First-principles data

RbTaO₃ (rubidium tantalate) (R3̄), on the lattice of KTaO3 by r²SCAN => calculated energy band gap 4.93 eV
ordered Sn₀.₅Ge₀.₄Si₀.₁ (Imm2), at 4 GPa by r²SCAN => electronic DOS in a window of about ±0.2 eV centered on the Fermi energy 0.040 states/eV per atom
Mn2CoAl (P4mm) by DFT-LDA => net magnetization 1.61 μB/atom [measured: Mn2CoAl (F-43m): saturation moment per atom 0.4825 μB (polycrystal, spontaneous magnetisation from isotherms at 2 K up to 10 T)]
W3CrSi2C6 (P3m1) by MACE-MPA-0 (machine-learned potential) => formation energy from the elements 0.28 eV atom⁻¹